Computed values

Within HSE06, orthorhombic Sr3Sn2O7 (space group Cmcm) is found to have a computed electronic band gap of 4.09 eV. Within HSE06, trigonal CsKPaBr6 (space group P-31c) is found to have a computed electronic band gap of 3.41 eV. Within HSE06, trigonal CdRu2O6 (space group P-31m) is found to have a computed electronic band gap of 1.86 eV. orthorhombic scandium(III) telluride (space group Fdd2) was studied in HSE06, where its computed electronic band gap equals 0.97 eV. In experiments on ScNbO4 (monoclinic wolframite-type, P2/c), the band gap is 4.8 eV (powder, UV-vis diffuse reflectance). ScNbO4 (space group Cmmm) was studied in HSE06, where its computed electronic band gap equals 3.63 eV. monoclinic CsErGeTe3 (space group P21/m) was studied in r2SCAN+rVV10 (remark: 4f levels left out), where its computed electronic band gap equals 0.88 eV. Within r2SCAN+rVV10, monoclinic (H3O)Cl·H2O (space group P21/c) is found to have a computed electronic band gap of 5.81 eV. Fe3GaN (space group Cmcm) was studied in HSE06, where its computed electronic band gap equals 0.00 eV. Within r2SCAN+U, triclinic nickel titanate (space group P1) is found to have a computed electronic band gap of 2.01 eV. Within HSE06, K4MnMo3O12 (space group P-1) is found to have a computed electronic band gap of 3.92 eV. monoclinic CsSb2F7 (space group C2/c) was studied in HSE06, where its computed electronic band gap equals 5.65 eV. Within HSE06, Sr2SnAs2 (space group P4/mbm) is found to have a computed electronic band gap of 0.00 eV. Within HSE06, hexagonal TlYSeS (space group P63mc) is found to have a computed electronic band gap of 1.90 eV. Within HSE06, orthorhombic K2BeH4 (space group Pnma) is found to have a computed electronic band gap of 5.92 eV. rhombohedral CsK2PuF6 (space group R3) was studied in HSE06, where its computed electronic band gap equals 3.52 eV. Within HSE06, CaTiTeO6 (space group P312) is found to have a computed electronic band gap of 4.29 eV. Within HSE06, orthorhombic Co2Rh3Ir3 (space group Immm) is found to have a computed electronic band gap of 0.00 eV. Within HSE06, monoclinic MgPtCl6 (space group C2/m) is found to have a computed electronic band gap of 2.49 eV. Ce2PrSmN4 (space group P2/m) was studied in r2SCAN (remark: 4f levels left out), where its computed electronic band gap equals 0.00 eV. orthorhombic KNa2AlO3 (space group Pnma) was studied in r2SCAN, where its computed electronic band gap equals 3.90 eV. monoclinic C5H8N2O3 (space group P21) was studied in HSE06, where its computed electronic band gap equals 6.00 eV. Na3PaGe2Se6 (space group C2/m) was studied in r2SCAN+rVV10, where its computed electronic band gap equals 1.28 eV. Within r2SCAN, rhombohedral Y3ZrIr8 (space group R3m) is found to have a computed electronic band gap of 0.00 eV. Li5Co3O8 (space group P1) was studied in r2SCAN+U, where its computed electronic band gap equals 1.35 eV. La3Y7 (space group C2/m) was studied in r2SCAN, where its computed electronic band gap equals 0.00 eV. Cs4AgBr3 (space group Cmmm) was studied in HSE06, where its computed electronic band gap equals 2.61 eV. LaAm3N4 (space group Cmmm) was studied in HSE06, where its computed electronic band gap equals 0.00 eV. Within HSE06, monoclinic Pt(NH3)2(NO2)2 (space group C2/m) is found to have a computed electronic band gap of 3.75 eV. Within HSE06, cubic Fr2RbYBr6 (space group Fm-3m) is found to have a computed electronic band gap of 5.27 eV. BaSnV2O8 (space group P-3) was studied in HSE06, where its computed electronic band gap equals 4.95 eV. triclinic Li2CuW2O8 (space group P-1) was studied in HSE06, where its computed electronic band gap equals 3.71 eV. Within r2SCAN, tetragonal LaZrTiIr2 (space group I-4m2) is found to have a computed electronic band gap of 0.00 eV.